{"compound": "ordered Mg₀.₅Zn₀.₅O", "space_group": "#6", "method": "HSE06@PBE", "calculated smallest direct gap [eV]": 3.442, "measured": "Mg0.5Zn0.5O (alloy, P63mc): band gap 4.5 eV (film)"}
{"compound": "HgMg₂S₂Se", "space_group": "#44", "method": "PW91", "calculated smallest direct gap [eV]": 1.378}
{"compound": "MgH2MoO5", "space_group": "P-1", "system": "-1% uniaxial strain along [001]", "method": "PBE0@PBE", "calculated smallest direct gap [eV]": 6.708}
{"compound": "wurtzite BP", "system": "+1.5% uniaxial strain along [11-20]", "method": "GFN1-xTB (tight binding)", "calculated smallest direct gap [eV]": 2.519, "measured": "BP (F-43m): smallest direct gap 4.25 eV (film, photo- and electroreflectance)"}
{"compound": "HfSnO₄", "space_group": "#65", "system": "-0.5% uniaxial strain along [001]", "method": "PBE0@PBE", "calculated smallest direct gap [eV]": 4.675}
{"compound": "GaAl2N3", "space_group": "Cmc21", "system": "-2.4% biaxial strain in the (001) plane", "method": "DFT-PBEsol", "calculated smallest direct gap [eV]": 3.400, "measured": "GaAl2N3 (alloy, P63mc): band gap 4.87 eV (film, optical transmittance and reflectance)"}
{"compound": "ordered In₀.₅Ga₀.₅P", "space_group": "#156", "method": "GW (G₀W₀@PBE)", "calculated smallest direct gap [eV]": 1.131, "measured": "In0.5Ga0.5P (alloy, F-43m): band gap 1.9 eV (298 K, direct, random alloy (disordered Ga/In))"}
{"compound": "LuIn2GaO6", "space_group": "P-6m2", "method": "DFT-HSE06", "calculated smallest direct gap [eV]": 3.075}